{"formula": "CuTaS3", "sg": "Pnma", "case": "uniaxial strain ε = -1.5% along [001]", "xc": "GLLB-SC", "computed direct band gap [eV]": 0.956, "observed": "CuTaS3 (Pnma): optical gap = 1.0 eV (roughly, at an unstated temperature, by diffuse reflectance, on a powder)"}
{"formula": "HfZr5N6", "sg": "C2/m", "case": "+1.5% uniaxial strain along [010], other dimensions held", "xc": "DFT-PBEsol", "DOS within ~0.4 eV of EF [states/eV per atom]": 0.323, "strain energy [meV atom⁻¹]": 3.663, "uniaxial stress (tension positive) [GPa]": 6.891}